Calculated properties

Fe6Ir2GaGe3 [P-6m2] was studied in r2SCAN, where its largest atomic magnetic moment equals 2.89 μ_B, its spontaneous magnetization equals 1.15 T and its absolute spin polarisation at the Fermi level equals 38 %.
Within r2SCAN, Ba2ReO3N [I4mm] is found to have a magnetization M of 0.00 μ_B/atom.
spinel Cu2GeO4 was studied in r2SCAN+U, where its largest atomic magnetic moment equals 0.71 μ_B, its spontaneous magnetization equals 0.00 T and its magnetic energy difference ΔE = E_other − EFM (lowest-energy other order) equals -13 meV per magnetic atom. As measured, Cu2GeO4 (I41/amd) has an ordered moment of 0.89 μB (for Cu, 2 K, neutron powder diffraction).
Within r2SCAN, ferric selenide [R-3c] is found to have a shear elastic modulus of 32 GPa and an elastic modulus (E) of 83 GPa.
TiVN2 [Fd-3m] (double counting: following, bands: r2scan, kelvin: 600) was studied in r2SCAN+DMFT at 600 K, where its magnetic-ion PDOS normalized to the total DOS at the poorer DMFT gap edge (0 when the gap is absent or determined by a wide band) equals 0.00 %.
Hf3WN6 [P1] (spin-restricted) was studied in r2SCAN, where its volume equals 12.3 Å³ per atom.
Within r2SCAN, a (001)-oriented La5Fe2Nb2Si2N7 surface [I4/mmm] is found to have a surface formation energy of 0.93 J/m2.
Within HSE06, chalcopyrite magnesium silicon nitride [I-42d] is found to have a computed min. direct gap of 4.96 eV. As measured, MgSiN2 (Pna21) has a smallest direct gap of 6.35 eV (film, optical transmittance).
Within r2SCAN linear response, Monte Carlo, BaFe2S4 [I422] (transition: Néel) is found to have an antiferromagnetic ordering temperature T_N from linear-response exchange parameters of 490 K.
PmP2O6Br [P43212] was studied in r2SCAN+rVV10 (remark: 4f moments left out), where its magnetization M equals 0.00 μ_B/atom.
Within r2SCAN+rVV10, Cu3WSe5 [P-1] is found to have a magnetization M of 0.00 μ_B/atom.
Within r2SCAN+rVV10, Zn3CoTe5 [P63/mmc] is found to have a density of 6.25 g/cc, an energy above the lowest-energy combination of other phases of 250 meV per atom, an atomisation energy per atom of 2.68 eV atom⁻¹ and a DOS(EF) of 0.47 per eV per atom.